First-principles data

- In4SnC2S [No. 187]: DFT (LDA) (remark: doubtful: it includes the strain energy of another functional's geometry) E_f 0.5 eV per atom
- ZrNbCrC [No. 187]: DFT (r2SCAN) E_f 0.0 eV per atom
- MnIr2Al4 [No. 166]: DFT (r2SCAN) E_f -0.9 eV per atom
- TaPt2 [No. 227]: hybrid DFT (HSE06) (remark: doubtful: it includes the strain energy of another functional's geometry) E_f -0.3 eV per atom
- Pt2RuAl4 [No. 160]: DFT (PBEsol) E_f -0.4 eV per atom
- titanium disulfide [No. 136]: MACE-MPA-0 (machine-learned potential) E_f -1.2 eV per atom; vs measured: TiS2 (P-3m1): formation enthalpy = -407 kJ/mol (powder, thermochemical tables of Kubaschewski et al.)
- Co3AgAl3 [I4mm]: DFT (PBEsol) E_f -0.1 eV per atom
- Cs3O4F [No. 139]: WC (remark: doubtful: it includes the strain energy of another functional's geometry) E_f -1.4 eV per atom
- Sb4Al3PAs6 [No. 160]: SevenNet-0 (machine-learned potential) (remark: doubtful: it relaxed to a cell whose proportions differ from the given one's by over 8%) E_f -0.1 eV per atom
- CdGeZn2O4 [No. 10]: DFT (r2SCAN) E_f -1.2 eV per atom
- RhPtAgAl [No. 216]: DFT (r2SCAN) E_f -0.3 eV per atom
- FePdF6 [No. 148]: DFT (LDA) (remark: doubtful: it includes the strain energy of another functional's geometry) E_f -1.8 eV per atom
- V4TiC5 [No. 166]: hybrid DFT (HSE06) E_f -0.7 eV per atom
- Ba2SrCaS4 [No. 2]: hybrid DFT (HSE06) E_f -2.2 eV per atom
- Zr4PtIn3 [No. 123]: optPBE-vdW E_f -0.5 eV per atom
- PdGaSn [No. 160]: MS-PBEl (remark: doubtful: it includes the strain energy of another functional's geometry) E_f -0.3 eV per atom
- Co2PtFe8 [No. 12]: DFT (r2SCAN) E_f -0.2 eV per atom
- HgMg4O5 [I4/mmm]: LAK (remark: doubtful: it includes the strain energy of another functional's geometry) E_f -2.3 eV per atom
- Sc2ZrCo3 [No. 123]: N12 (remark: doubtful: it includes the strain energy of another functional's geometry) E_f -0.4 eV per atom
- Sb3Te4 [No. 176]: rMS-RPBEl (remark: doubtful: it includes the strain energy of another functional's geometry) E_f 0.0 eV per atom
- In3GaAl2Sb6 [No. 8], Cm order with 50% unlike pairs: hybrid DFT (HSE06) E_f -0.2 eV per atom
- WTiTe4 [No. 35]: hybrid DFT (HSE06) (remark: doubtful: it includes the strain energy of another functional's geometry) E_f -0.4 eV per atom
- Cd2Hg2ZnTe5 [No. 119]: DFT (PBEsol) E_f -0.3 eV per atom
- LiAu4Sn [No. 216]: DFT (PBEsol) E_f -0.2 eV per atom